DFT results

| crystal | space group | case | method | remark | result | expt. |
|---|---|---|---|---|---|---|
| cubic O3SrTi | - | +1.5% uniaxial strain along [111], other dimensions held | DFT-PBE | - | calculated lowest direct bandgap 2.207 eV | unstrained O3SrTi (cubic perovskite, Pm-3m): smallest direct gap 3.75 eV (Γ-Γ) |
| Li6AsO5Cl | F-43m | - | SevenNet-l3i5 (machine-learned potential) | - | wavenumber of the lowest-lying optical phonon at the Brillouin zone centre (negative if imaginary) -111.8 cm-1 | - |
| MgCdS2 | P3m1 | - | SevenNet-l3i5 (machine-learned potential) | - | volume per atom 24.7 Å3/atom | - |
| GaLaO3 | Imma, no. 74 | -0.75% uniaxial strain along [001] | DFT-HSE06 | - | calculated lowest direct bandgap 5.080 eV | unstrained GaLaO3 (orthorhombic perovskite, Pnma): band gap 4.4 eV |
| Mo2Nb | I4/mmm, no. 139 | - | PET-OMAD-S (machine-learned potential) | - | wavenumber of the lowest-lying optical phonon at the Brillouin zone centre (negative if imaginary) 185.5 cm-1 | - |
| S2Ti | P-3m1, no. 164 | +3% biaxial strain in the (0001) plane | DFT-PBEsol | doubtful | DOS near E_F (about ±0.2 eV) 0.156 states/eV per atom | - |
| OSe5Sr2Zr2 | Amm2, no. 38 | - | DFT-r2SCAN | - | calculated lowest direct bandgap 0.634 eV | - |
| ordered Si0.5Ge0.5 | Pmma, no. 51 | -1% biaxial strain in the (100) plane | DFT (LDA) | - | wavenumber of the lowest-lying optical phonon at the Brillouin zone centre (negative if imaginary) 97.50 cm-1 | - |
| MgZnO2 | Pmn21 | +2% biaxial strain in the (001) plane | DFT-PBEsol | - | unit-cell edge length a 3.334 angstrom; lattice parameter b 5.719 angstrom; c-axis lattice parameter 5.048 angstrom; calculated density 4.198 g cm⁻³; ⟨d_NN⟩ 1.985 angstrom; minimum first-shell coordination distance d_min of Zn 1.987 angstrom | - |
| O4TiV | I-4m2, no. 119 | +2.4% biaxial strain in the (001) plane | DFT-PBE | - | strain perpendicular to the (001) plane -3.329 % | - |
| KCaCO3F | P-6m2 | +1% biaxial strain in the (0001) plane | PET-MAD-S 1.6 (machine-learned potential) | - | ΔE vs. the undeformed cell 1.149 meV atom⁻¹; average in-plane normal stress (+ tensile, − compressive) 1.262 GPa | - |
| ZrTiO4 | Cmmm | +3% uniaxial strain along [001] | PBE0 | - | calculated band gap 4.45 eV | unstrained ZrTiO4 (alloy, Pbcn): band gap 3.65 eV (diffuse reflectance at room temperature) |